Computed values

According to r²SCAN, V2RhAl2 [I4/mmm] has a net magnetic moment of 0.00 μB/atom. According to r²SCAN, La2Al [I4/mcm] has a formation energy of -0.26 eV/atom. At the r²SCAN level, Tc2Os6IrC [P3m1] shows a volume of 13.2 Å³/atom. At the r²SCAN level, CoNiBe2 [P4/mmm] shows a formation energy of -0.35 eV/atom. According to r²SCAN, Cs4Cu2PdS6 [C2/m] has a density of 3.70 g/cm³, an energy above competing phases of 45 meV/atom and a cohesive energy of 3.34 eV/atom. At the GGA-PBEsol level, Zr2CN [R-3m] shows a ratio of the highest to the lowest resistivity by direction of 1.01, a phonon-limited resistivity at 300 K along the best direction of 11.59 μΩ cm, a resistivity at 300 K of a square wire 8 nm wide of 26.1 μΩ cm, a Drude lifetime of the electrons at 300 K of 10.0 fs, a plasma energy in PBEsol of 6.49 eV and a phonon-limited resistivity at 77 K by Ziman's formula of 0.69 μΩ cm. At the the Bethe-Salpeter equation (on r²SCAN's bands) level, LiSr2MnH6 [P-3m1] shows a binding energy of the lowest singlet exciton by the Bethe-Salpeter equation of 0.972 eV, a height of the first bright exciton above the lowest singlet of 805 meV, a separation of the lowest singlet from the first that isn't dark of 659 meV, a total oscillator strength of the first bright exciton of 0.17 per nm³, a best-polarised oscillator strength of the first bright exciton of 0.3 per nm³ and a height of the lowest singlet exciton above the lowest triplet of 382.9 meV. According to linear response in PBEsol, MgIn2 [I4/mmm] has an electron-phonon coupling λ of 0.69. According to a constant relaxation time in r²SCAN, K2RhInH6 [Fm-3m] (temperature: 300, doping: 20) has a Seebeck coefficient with 10²⁰ electrons per cm³ at 300 K from the bands alone of -253 μV/K and a Seebeck coefficient with 10²⁰ holes per cm³ at 300 K from the bands alone of 48 μV/K. According to r²SCAN+rVV10, ordered K0.5Na1.5BeI4 [Pmc21] has a volume of 36.7 Å³/atom. According to r²SCAN, niobium(IV) carbide [P63/mmc] has a share of sunlight that a flat surface absorbs of 41 %, a plasmonic quality −ε1/ε2 at 633 nm of 0.15, a reflectance at 633 nm of 55 %, a contrast of the reflectance between polarisations at 633 nm of 9 points and a ratio of the second-greatest to the greatest of the three principal plasma energies of 0.85. At the r²SCAN+rVV10 level, KAlHF3 [Cm] shows a net magnetic moment of 0.00 μB/atom. At the r²SCAN level, CaCu5-type YNi5 shows a formation energy of -0.29 eV/atom. Measurements on YNi5 (P6/mmm) find a formation enthalpy of -204.6 kJ/mol, or -0.3534 eV/atom (298 K, experimental value quoted from Pasturel et al.). At the HSE level, RhPS [P213] shows a band gap by HSE06 of 2.23 eV. According to a learned potential, on a structure that the potential relaxed and DFT didn't, NbP5O15 [P1] has a volume by a learned potential, on a structure that it relaxed and DFT didn't of 13.42 Å³ per atom, a formation energy by a learned potential, on a structure that it relaxed and DFT didn't of -2.359 eV per atom and an energy above rivals by a learned potential, on a structure that it relaxed and DFT didn't of 60 meV per atom. At the r²SCAN+rVV10 level, LaPd [Cmcm] shows a net magnetic moment of 0.00 μB/atom.